MgBeCd₄Se₂Te₄ in C2, no. 5, ε_[010] = -1%, uniaxial by hybrid DFT (HSE06) -> calculated band gap 1.8 eV
W₃Ta in Pmm2, no. 25 by DFT-LDA -> calculated band gap 0.0 eV
V₄SiTe₈ in F-43m, no. 216 by rMS-RPBEl -> calculated band gap 0.0 eV
TiSnO₄ in I-4m2, no. 119 by hybrid DFT (HSE06) -> calculated band gap 4.0 eV
Si2SnGe in Cc, +1% uniaxial strain along [001] by LAK -> calculated band gap 1.0 eV
NiCuSn in I4/mmm, no. 139 by DFT (r2SCAN) -> calculated band gap 0.0 eV
TlRbSe in F-43m, no. 216, with the lattice vectors of CsRbSe by BEEF-vdW -> calculated band gap 1.4 eV
Y₂LiSb₄ in P-4m2, no. 115 by hybrid DFT (HSE06) -> calculated band gap 0.0 eV
Ag₃AuSe₂ in R-3c, no. 167 by MS-B86bl -> calculated band gap 0.3 eV; vs measured: Ag3AuSe2 (I4132): band gap = 0.9 eV (powder, diffuse reflectance)
MoPdNi₂Ge₂ in P4mm, no. 99, uniaxial strain ∥ [001]: -1.5%, transverse dimensions constant by hybrid DFT (HSE06) -> calculated band gap 0.0 eV
In₃GaP₂Sb₂ in Cm, no. 8, at 2 GPa by DFT-LDA -> calculated band gap 0.0 eV
ZrCo₃Al₂ in P4/mmm, no. 123 by mBEEF -> calculated band gap 0.0 eV
ScTi2N3 in Immm by hybrid DFT (HSE06) -> calculated band gap 0.0 eV
antiperovskite Li₃OI by hybrid DFT (HSE06) -> calculated band gap 5.4 eV
Li4CuNCl2 in Immm by DD-PBE0 -> calculated band gap 3.3 eV
Ti₆Si₂P in P-62m, no. 189, with the lattice vectors of Ti₆Ga₂P by MS-PBEl -> calculated band gap 0.0 eV
HfGaAl in P4/nmm by hybrid DFT (HSE06) -> calculated band gap 0.0 eV
Mg₄HfGeO₈ in F-43m, no. 216 by DD-r2SCANH -> calculated band gap 6.8 eV
Hg₂Be₃S₂Te₃ in Imm2, no. 44 by HISS -> calculated band gap 1.2 eV
Cu₇Al in Fm-3m, no. 225 by r2SCAN+D3(BJ)-ATM -> calculated band gap 0.0 eV
Hg₃CdSe₄ in R3m, no. 160 by vdW-DF3-opt1 -> calculated band gap 0.0 eV
SrV2PdS8 in P-3 by DFT (r2SCAN) -> calculated band gap 0.7 eV
Y₂SeH₄ in R-3m, no. 166 by r2SCAN-L -> calculated band gap 1.5 eV
Fe₄BiAs in Imma, no. 74 by DFT-LDA -> calculated band gap 0.0 eV